Task: estimate the GGA-PBE result for trigonal Sn2Pb3Si3 (P3m1).
Answer: volume 32 Å³ per atom

Q: What does rigid-ion Morse (force field) give for cubic BaSnO3 (Pm-3m)?
A: The volume is 14 Å³ per atom.
Experimentally, it has a volume of 13.87 Å³/atom (diffraction).

Task: estimate the GGA-PBEsol result for orthorhombic Si2CGe (Pmn2_1).
Answer: volume 15 Å³ per atom

Task: estimate the GGA-PBE result for monoclinic Tl3AsSeS2 (Cm).
Answer: volume 30 Å³ per atom